{"compound": "Sr4CdO5", "space_group": "I4/mmm", "method": "WC", "computed smallest valence-to-conduction band gap at the same k-point [eV]": 1.923}
{"compound": "ferroelectric NaNO2", "lab value": "optical gap 3.22 eV (77 K, optical absorption onset)", "method": "AM05", "computed smallest valence-to-conduction band gap at the same k-point [eV]": 2.536}
{"compound": "Ga2AlP2As", "space_group": "I-4m2", "system": "(001) biaxial strain, ε = -0.75%", "method": "r2SCAN", "computed smallest valence-to-conduction band gap at the same k-point [eV]": 1.855}
{"compound": "AlGaN2", "space_group": "Pmn21", "method": "HSE06", "computed smallest valence-to-conduction band gap at the same k-point [eV]": 4.268}